First-principles data

| Formula | Symmetry | System | Functional | Remark | Result | measured |
|---|---|---|---|---|---|---|
| K$_2$PdF$_3$Cl | Amm2, no. 38 | silver replacing palladium (Ag$_{\mathrm{Pd}}$), site fraction 1/4 | HSE06 | - | lattice constant a 3.635 Å; lattice constant b 9.821 Å; lattice constant c 8.207 Å; mean distance from the doped site to its 4 nearest neighbours 2.149 Å; change in volume per atom 0.716 % | - |
| reidite (ZrSiO$_4$) | - | copper replacing silicon (Cu$_{\mathrm{Si}}$), site fraction 1/4 | r2SCAN | - | lattice constant a 4.798 Å; lattice constant c 10.48 Å; mean distance from the doped site to its 4 nearest neighbours 1.850 Å; change in volume per atom 1.885 % | - |
| Hf$_5$S$_3$Se$_5$Te$_2$ | P3m1, no. 156 | - | r²SCAN+D3(BJ) | - | lattice constant a 3.750 Å; lattice constant c 31.23 Å | - |
| CoB | I41/amd | Ni substituting for Co, 1 in 16 | PBEsol | - | lattice constant a 2.917 Å; lattice constant c 14.31 Å; mean distance from the doped site to its 7 nearest neighbours 2.139 Å; change in volume per atom 0.128 % | - |
| La$_2$Pd$_4$Ge$_3$Si | P-4m2, no. 115 | silver replacing palladium (Ag$_{\mathrm{Pd}}$) (site 1 of 3), site fraction 1/16 | r2SCAN | - | lattice constant a 4.361 Å; lattice constant c 10.13 Å; mean distance from the doped site to its 4 nearest neighbours 2.633 Å; change in volume per atom 0.455 % | - |
| Co$_3$Ni$_2$Si$_5$ | P4/mmm, no. 123 | - | r2SCAN | - | lattice constant a 2.785 Å; lattice constant c 13.60 Å; density 6.839 g/cm³; mean distance to the nearest neighbour 2.383 Å; shortest distance between two atoms 2.372 Å | - |
| InBiSb | P6$_3$/mmc, no. 194 | - | r2SCAN | doubtful: the k-mesh, or the interpolation on it, may be too coarse | lattice constant a 5.671 Å; lattice constant c 6.387 Å | - |
| Zr$_3$AlC$_2$ MAX phase | - | germanium replacing carbon (Ge$_{\mathrm{C}}$), x_Ge = 6.25% | r2SCAN | - | lattice constant a 3.366 Å; lattice constant c 19.98 Å; mean distance from the doped site to its 6 nearest neighbours 2.511 Å; change in volume per atom 2.059 % | - |
| Fe$_7$Co$_2$PtNi$_4$ | P2/m, no. 10 | copper replacing cobalt (Cu$_{\mathrm{Co}}$), site fraction 1/4 | r2SCAN | - | lattice constant a 5.789 Å; lattice constant b 3.491 Å; lattice constant c 8.180 Å; mean distance from the doped site to its 12 nearest neighbours 2.564 Å; change in volume per atom -0.374 % | - |
| Ga4As3Bi | P-43m | Se substituting for As, 1 in 12 | r2SCAN | - | lattice constant a 5.866 Å; mean distance from the doped site to its 4 nearest neighbours 2.613 Å; change in volume per atom 1.310 % | - |
| SnS$_2$ | Fd-3m, no. 227 | gold replacing tin (Au$_{\mathrm{Sn}}$), x_Au = 25% | r2SCAN | - | lattice constant a 10.35 Å; mean distance from the doped site to its 6 nearest neighbours 2.506 Å; change in volume per atom -2.445 % | - |
| AgP$_2$F$_{12}$ | - | two-dimensional (2D) nanosheet | r2SCAN | - | lattice constant a 5.090 Å; lattice constant b 5.110 Å; height between the outermost atoms 6.686 Å | - |
| Tl4PbTe3 | I4/mcm | Cl substituting for Te (8-fold site), 1 in 12 | r2SCAN | - | lattice constant a 8.883 Å; lattice constant c 13.48 Å; mean distance from the doped site to its 8 nearest neighbours 3.392 Å; change in volume per atom -0.454 % | - |
| Pt3ZrTeSe7 | P3m1 | S substituting for Se (site 7 of 7), 1 in 21 | r²SCAN+D3(BJ) | - | lattice constant a 3.766 Å; lattice constant c 22.16 Å; mean distance from the doped site to its 3 nearest neighbours 2.432 Å; change in volume per atom -0.537 % | - |
| CeIrIn$_5$ | P4/mmm, no. 123 | - | PBEsol | - | lattice constant a 4.650 Å; lattice constant c 7.400 Å | a = 4.674, c = 7.501 Å (tetragonal) |
| Hf$_4$InGaN$_2$ | P-6m2, no. 187 | arsenic replacing nitrogen (As$_{\mathrm{N}}$), site fraction 1/8 | r2SCAN | - | lattice constant a 3.280 Å; lattice constant c 14.33 Å; mean distance from the doped site to its 6 nearest neighbours 2.471 Å; change in volume per atom 3.939 % | - |
| ScIn$_2$CrO$_6$ | R3, no. 146 | - | HSE06 | - | lattice constant a 5.316 Å; lattice constant c 14.16 Å; density 6.072 g/cm³; mean distance to the nearest neighbour 2.034 Å; mean distance from In to its 6 nearest neighbours 2.192 Å | - |
| Fe3Ga | Pm-3n | Pb substituting for Ga, 1 in 8 | PBEsol | - | lattice constant a 4.568 Å; mean distance from the doped site to its 12 nearest neighbours 2.666 Å; change in volume per atom 2.634 % | - |
| double perovskite Sc$_2$MnNiO$_6$ | - | - | HSE06 | not the ground state | lattice constant a 4.988 Å; lattice constant b 5.323 Å; lattice constant c 8.842 Å; density 5.080 g/cm³; mean distance to the nearest neighbour 1.932 Å; β of the conventional cell 123.5 ° | a = 4.999 Å (295 K, synchrotron powder XRD, on the paper's own axes) |
| Ge$_2$Si$_5$C | Amm2, no. 38 | nitrogen replacing carbon (N$_{\mathrm{C}}$), site fraction 1/4 | PBEsol | - | lattice constant a 3.736 Å; lattice constant b 7.396 Å; lattice constant c 10.51 Å; mean distance from the doped site to its 4 nearest neighbours 2.220 Å; change in volume per atom 0.670 % | - |
| Ra$_2$MnF$_6$ | P-3m1, no. 164 | - | r2SCAN | - | lattice constant a 6.009 Å; lattice constant c 4.601 Å | - |
| InGaO$_3$ II | - | - | r2SCAN | - | lattice constant a 3.321 Å; lattice constant c 12.04 Å | a = 3.31, c = 12.039 Å (database record of J. Inorg. Nucl. Chem. 30) |
| cubic Laves phase TiCo$_2$ | - | antimony replacing cobalt (Sb$_{\mathrm{Co}}$), site fraction 1/16 | PBEsol | - | lattice constant a 6.639 Å; mean distance from the doped site to its 6 nearest neighbours 2.440 Å; change in volume per atom 3.981 % | - |
| VMn2Se3 | Pm | - | rVV10 | - | lattice constant a 7.100 Å; lattice constant b 3.571 Å; lattice constant c 9.773 Å | - |